Simulation summary

SnGeO4 [Cmmm, No. 65]; GW (G₀W₀@LDA); calculated Eg^dir 2.864 eV
GeSSe [P3m1]; PBE+D3(BJ); lowest q = 0 optical phonon frequency ν_opt (minus sign if imaginary) 143.9 1/cm
EuCr4Al8 [I4/mmm, No. 139]; PBE+U; largest local magnetic moment (spin contribution) 6.670 μ_B
rhombohedral Cr2Se3; PBE; average volume per atom 20 Å³/atom [experiment: volume 19.49 Å³/atom (diffraction)]
SnSi4Ge5 [I-4m2, No. 119], uniaxially strained by +1% along [001]; PBEsol; strain energy Es 0.637 meV atom⁻¹; uniaxial normal stress (compression negative) 0.969 GPa
2H-PbI2, biaxial ε∥ = -1.5%, (0001) plane; rev-vdW-DF2 (remark: without LO-TO splitting); top zone-centre optical mode 114 1/cm [experiment: PbI2 (P-3m1): highest zone-centre phonon 93.97 cm⁻¹ (film, Raman spectroscopy)]
Cr3Se4 [C2/m, No. 12]; PBEsol; magnetic moment per atom 1.4 Bohr magnetons per atom
H2MnFeO4 [Pmc21, No. 26]; SevenNet-0 (machine-learned potential); average volume per atom 9 Å³/atom
Rb2SrCaBr6 [P21/c]; PBE; heat of formation -2.1 eV/atom
Ag3CuNi2Sn2 [Pm, No. 6], uniaxially strained by -1% along [001]; PBEsol; average volume per atom 15 Å³/atom
CaMgTe4 [P21/c, No. 14]; PBEsol; calculated band gap Eg 1.3 eV
HfTi2SiO8 [Pm, No. 6], uniaxially strained by -1.5% along [010]; MACE-MPA-0+D3(BJ) (machine-learned potential); average volume per atom 10 Å³/atom